DFT results

CeSF (P63/mmc) by GGA-PBEsol => energy of formation -2.86 eV/atom
trigonal SnPt4SSe9 (P3m1, No. 156) by r2SCAN+rVV10 => energy of formation -0.46 eV/atom
monoclinic Hf2ZrO (Cc, No. 9) by DFT-LDA (remark: doubtful: it includes the strain energy of another functional's geometry) => energy of formation -1.60 eV/atom
tetragonal TiNbSb (I4mm, No. 107) by r²SCAN => energy of formation -0.38 eV/atom
monoclinic AgAlSe2O8 (C2/m, No. 12) by HSE => energy of formation -1.12 eV/atom
trigonal TaSi7C8 (P3m1, No. 156) by HSE (remark: doubtful: it includes the strain energy of another functional's geometry) => energy of formation -0.20 eV/atom
rhombohedral Ta2Nb2SiC2 (R3m, No. 160), R3m configuration, 14% heteroatomic pairs by PET-MAD-S 1.6 (machine-learned potential) => energy of formation -0.56 eV/atom
hexagonal ZrTe2 (P6_3/mmc, No. 194) by vdW-DF3-opt1 (remark: doubtful: it includes the strain energy of another functional's geometry) => energy of formation -0.80 eV/atom; vs measured: ZrTe2 (P-3m1): formation enthalpy -294.1 kJ/mol (powder, 298.15 K, fluorine combustion calorimetry)
monoclinic ScAlO3 (P2_1/m, No. 11) by r2SCAN+D3(BJ) => energy of formation -3.59 eV/atom
rhombohedral MgSnSi2O6 (R-3, No. 148) by HSE (remark: doubtful: it includes the strain energy of another functional's geometry) => energy of formation -2.41 eV/atom
hexagonal W2NbS6 (P-6m2, No. 187) by optB88-vdW (remark: doubtful: it includes the strain energy of another functional's geometry) => energy of formation -1.09 eV/atom
SrAuGe2 (Cmcm) by DFT-LDA (remark: doubtful: it includes the strain energy of another functional's geometry) => energy of formation -0.58 eV/atom
MgPb2S2Se (I4mm) by HSE (remark: doubtful: it includes the strain energy of another functional's geometry) => energy of formation -0.80 eV/atom
tetragonal K2Al3 (I4/mmm, No. 139) by PET-OMat-S (machine-learned potential) => energy of formation 0.03 eV/atom
orthorhombic Fe5Pt6Pd (Cmmm, No. 65) by r²SCAN => energy of formation -0.31 eV/atom
cubic CSe2 (Pa-3, No. 205) by PET-OMat-S (machine-learned potential) (remark: doubtful: it includes the strain energy of another functional's geometry) => energy of formation 0.66 eV/atom
monoclinic PbSiO3 (P2/c, No. 13) by HSE (remark: doubtful: it includes the strain energy of another functional's geometry) => energy of formation -2.23 eV/atom; vs measured: formation enthalpy -273.83 kcal/mol (alamosite)
orthorhombic YNiSn2 (Cmcm, No. 63) by MACE-MPA-0 (machine-learned potential) => energy of formation -0.52 eV/atom
rhombohedral KAg2PCl6 (R3, No. 146) by rev-vdW-DF2 => energy of formation -0.87 eV/atom
rhombohedral ordered Si0.25Ge0.75 (R3m, No. 160) by r²SCAN => energy of formation 0.01 eV/atom
PbGe3S4 (Pmmm) by GGA-PBEsol => energy of formation -0.29 eV/atom
trigonal CsNaGeF6 (P312, No. 149) by GGA-PBEsol => energy of formation -2.76 eV/atom
orthorhombic CoSnAl2 (Cmcm, No. 63) by AM05 (remark: doubtful: it includes the strain energy of another functional's geometry) => energy of formation -0.23 eV/atom
MgScPt4Ga2 (Amm2) by GGA-PBEsol => energy of formation -0.85 eV/atom
TiTaCo3Ni (R3m) by RPA@PBEsol (remark: doubtful: it includes the strain energy of another functional's geometry) => energy of formation -0.20 eV/atom
cubic ZnTiF6 (Fm-3m, No. 225) by HSE => energy of formation -3.20 eV/atom
hexagonal Zr3Ti3Sn2Ge (P-62m, No. 189) by r²SCAN => energy of formation -0.66 eV/atom
orthorhombic V3Co4Si (Pmmm, No. 47) by MACE-MPA-0 (machine-learned potential) (remark: doubtful: it relaxed to a cell whose proportions differ from the given one's by over 8%) => energy of formation -0.21 eV/atom
Sm3Cr4Ge4 (Immm) by GGA-PBE => energy of formation -0.27 eV/atom
tetragonal Sc3Pd2Ag (P4/mmm, No. 123) by MACE-MPA-0 (machine-learned potential) => energy of formation -0.69 eV/atom
monoclinic Ir3PtAl4 (P2/m, No. 10) by HSE (remark: doubtful: it includes the strain energy of another functional's geometry) => energy of formation -1.02 eV/atom
cubic FeIrPtGa (F-43m, No. 216) by HSE => energy of formation -0.49 eV/atom